First-principles data

When ReIrCu$_2$N$_6$ (R$\bar{3}$, No. 148) (8 GPa) is calculated with PET-OMat-S (machine-learned potential), the average volume per atom is 10.1 Å³ per atom.

When ordered Hf$_{0.25}$Zr$_{0.75}$O$_2$ (P4/mmm, No. 123) (2.5 GPa) is calculated with SevenNet-0 (machine-learned potential), the average volume per atom is 11.1 Å³ per atom.

When anti-Th3P4-type La$_4$Bi$_3$ is calculated with r²SCAN, the average volume per atom is 34.4 Å³ per atom.

Experimentally, Co (Fm-3m) has a volume of 11.13 Å³/atom (diffraction). When Co (Fm$\bar{3}$m, No. 225) is calculated with GGA-PBE, the average volume per atom is 10.9 Å³ per atom.